DFT results

At the SevenNet-0 (machine-learned potential) level, Ta2NbVN4 (tantalum niobium vanadium nitride) [P-6m2, #187] shows an E_form of -0.95 eV per atom. According to DFT (PBEsol), ordered Ag2HgGeTe1.5S0.5Se2 [P1, #1] has an E_form of -0.12 eV per atom. At the DFT (LDA) level, ordered Fe2Ga0.5Al2.5 [P4/mmm, #123] (remark: doubtful: it includes the strain energy of another functional's geometry) shows an E_form of -0.26 eV per atom. According to PET-MAD-S 1.6 (machine-learned potential), Ti2GaC (titanium gallium carbide) [R-3m, #166] has an E_form of -0.87 eV per atom. At the DFT (PBEsol) level, WMoC (tungsten molybdenum carbide) [P-3m1, #164] shows an E_form of -0.09 eV per atom. According to DFT (PBEsol), Ba4Te3Se [Im-3m] has an E_form of -1.71 eV per atom. According to r2SCAN+D3(BJ), NbVO5 (niobium vanadium oxide) [Pnma, #62] (remark: doubtful: it includes the strain energy of another functional's geometry) has an E_form of -2.69 eV per atom. At the DFT (r2SCAN) level, PtAu5Cu6 [Immm] shows an E_form of -0.09 eV per atom. At the DFT (PBEsol) level, Mg2AgGaS4 [I-42m] shows an E_form of -0.97 eV per atom. At the DFT (PBEsol) level, intermetallic PdAu4Ag4 [I4/mmm, #139] shows an E_form of -0.08 eV per atom. At the DFT (PBEsol) level, Rb2PtH6 (rubidium platinum hydride) [Fm-3m, #225] shows an E_form of -0.45 eV per atom. According to DFT (PBEsol), ordered Hg0.4Zn0.6Se0.2S0.4Te0.4 [Cm, #8] has an E_form of -0.40 eV per atom. At the BEEF-vdW level, TaMoSe4 (tantalum molybdenum selenide) [Cm, #8] (remark: doubtful: it includes the strain energy of another functional's geometry) shows an E_form of -0.69 eV per atom. At the SCAN+rVV10 level, Zr3Te (zirconium telluride) [P4/mmm, #123] (remark: doubtful: it includes the strain energy of another functional's geometry) shows an E_form of -0.49 eV per atom. According to rev-vdW-DF2, orthorhombic silver gallium sulfide (remark: doubtful: it includes the strain energy of another functional's geometry) has an E_form of -0.58 eV per atom. In the lab, AgGaS2 (I-42d) shows a formation enthalpy of -302.8 kJ/mol (298 K, EMF). According to DFT (PBEsol), eta-AuSn4 [Ccce, #68] has an E_form of -0.13 eV per atom. When AuSn4 (η, Aea2) is measured, the formation enthalpy is -38.7 kJ/mol, or -0.0802 eV/atom (273 K). According to MACE-MPA-0 (machine-learned potential), Ac1 H1 O1 [R-3m, #166] has an E_form of -2.22 eV per atom. At the r2SCAN+SOC level, C2 Hf7 N5 [I4/mmm, #139] (remark: doubtful: it includes the strain energy of another functional's geometry) shows an E_form of -1.71 eV per atom. At the MACE-MPA-0 (machine-learned potential) level, intermetallic Co3PdNi3 [I4mm, #107] shows an E_form of 0.03 eV per atom. At the MACE-MPA-0 (machine-learned potential) level, intermetallic Ti4Zr2CoRh5 [I4/mmm, #139] shows an E_form of -0.71 eV per atom. At the r2SCAN+rVV10 level, YMn3Al3GaO12 [R-3] (remark: not the ground state) shows an E_form of -2.85 eV per atom. At the DFT (PBEsol) level, Ag4Sn2Se5 (silver tin selenide) [R-3m, #166] shows an E_form of -0.13 eV per atom. At the hybrid DFT (HSE06) level, intermetallic TiRhPtZn [I-4m2, #119] (remark: doubtful: it includes the strain energy of another functional's geometry) shows an E_form of -0.99 eV per atom. According to PET-OMAD-S (machine-learned potential), ordered BaSe0.75Te0.25 [I4/mmm, #139] has an E_form of -1.94 eV per atom. At the SCAN+rVV10 level, Cd1 K1 Na1 S4 Sn1 [I-4, #82] (remark: doubtful: it includes the strain energy of another functional's geometry) shows an E_form of -1.01 eV per atom. At the hybrid DFT (HSE06) level, HgZn4S3Te2 [R3m] (remark: doubtful: it includes the strain energy of another functional's geometry) shows an E_form of -0.60 eV per atom. According to DFT (PBEsol), ordered Cd0.5Hg0.5In4Sb4Se [Cm, #8] has an E_form of -0.12 eV per atom. According to r2SCAN+rVV10, NbCoSi (niobium cobalt silicide) [P4/nmm, #129] (remark: doubtful: it includes the strain energy of another functional's geometry) has an E_form of -0.68 eV per atom. At the hybrid DFT (HSE06) level, Ru4Cu3O12 (ruthenium copper oxide) [Im-3, #204] shows an E_form of -0.72 eV per atom. At the DFT (PBEsol) level, intermetallic TmPt3 [Pm-3m, #221] shows an E_form of -0.83 eV per atom. Experiment gives it a formation enthalpy of -364.4 kJ/mol (powder, direct synthesis calorimetry). According to BLYP, ZrNb2WN4 (zirconium niobium tungsten nitride) [P3m1, #156] (remark: doubtful: it includes the strain energy of another functional's geometry) has an E_form of -1.05 eV per atom. At the hybrid DFT (HSE06) level, Rb2PdSe2 (rubidium palladium selenide) [Immm, #71] (remark: doubtful: it includes the strain energy of another functional's geometry) shows an E_form of -1.04 eV per atom.